First-principles data

## Rb2CaPu3O12 in C2
r2SCAN meta-GGA results
electron density of states mass: 11 m_e
effective density of conduction states at 300 K: 9.7e+20 per cm³
distance to the next conduction band of its spin: 0.00 eV
hole mass: 11 m_e
hole density of states mass: 8.7 m_e
effective density of valence states at 300 K: 6.5e+20 per cm³

## V2Ni3 intermetallic in No. 63
r2SCAN meta-GGA results
resistivity times mean free path along worst axis: 44.6 ×10⁻¹⁶ Ω m²

## ScCoSn intermetallic in No. 189
r2SCAN meta-GGA results
resistivity times mean free path along worst axis: 67.2 ×10⁻¹⁶ Ω m²

## La2Pd2Cu in Immm
r2SCAN meta-GGA results
remark: metallic, and in good metals electrons carry most of the heat
bulk over shear modulus: 4.59
longitudinal sound speed: 3.59 km/s
transverse sound speed: 1.47 km/s
mean sound speed: 1.67 km/s
Debye temperature: 177 K
minimum lattice thermal conductivity: 0.46 W/(m K)

## LaRhAgSn2 intermetallic in No. 129
r2SCAN meta-GGA results
field gradient Vzz (La): 6.91 ×10²¹ V/m²
field gradient's asymmetry (La): 0.00
quadrupole coupling size (La): 34.4 MHz
highest NQR line (La): 7.38 MHz
field gradient Vzz (Rh): -0.63 ×10²¹ V/m²
field gradient's asymmetry (Rh): 0.00

## Y11Ir4Zn9 intermetallic in No. 65
r2SCAN meta-GGA results
electrons per atom (filled shells, Y 4d): 2.4
band centre from the Fermi level (filled shells, Y 4d): -2.06 eV
electrons per atom (filled shells, Ir 5d): 8.2
band centre from the Fermi level (filled shells, Ir 5d): -2.59 eV
electrons per atom (filled shells, Zn 3d): 9.9
band centre from the Fermi level (filled shells, Zn 3d): -7.17 eV

## calcium copper silver phosphide (Ca2Cu3AgP4) in No. 115
r2SCAN meta-GGA results
interband ε2 (3 eV): 10
interband ε2 (5 eV): 9.0

## FeRhIr intermetallic in No. 107
r2SCAN meta-GGA results
permittivity at 633 nm (ε1): -21
permittivity at 633 nm (ε2): 39

## Ba3Co(CN)3 in No. 176
r2SCAN + SOC results
valence spin splitting: 0.00 meV
valence spin splitting coefficient α: 0.00 eV Å
conduction spin splitting: 0.00 meV
conduction spin splitting coefficient α: 0.00 eV Å

## N in No. 167
r2SCAN+rVV10 results
electron mass (in the ab plane): 10 m_e
electron mass (along c): 1.7 m_e

## Ta4CS5 in No. 12
r2SCAN meta-GGA results
bulk modulus: 94 GPa

## BaCuAuSn2 intermetallic in No. 119
r2SCAN meta-GGA results
permittivity at 633 nm (ε1): 3.6
permittivity at 633 nm (ε2): 15

## Ag2Te3S in No. 9
r2SCAN+rVV10 results
hydrostatic bulk modulus: 15.5 GPa

## huebnerite MnWO4
HSE06 hybrid DFT results
sizes of the largest moments within atomic spheres (Mn): 4.20 μB
measured: ordered moment = 4.6 μB (for Mn, at a low temperature, by neutron powder diffraction, on a polycrystal)

## PdCu5Zn4 in C2/m
r2SCAN meta-GGA results
resistivity times mean free path along worst axis: 9.15 ×10⁻¹⁶ Ω m²

## CaMg8Ni4 in I4/mmm
r2SCAN meta-GGA results
reflectance (450 nm): 70 %
reflectance (550 nm): 59 %
reflectance (633 nm): 56 %
reflectance (650 nm): 57 %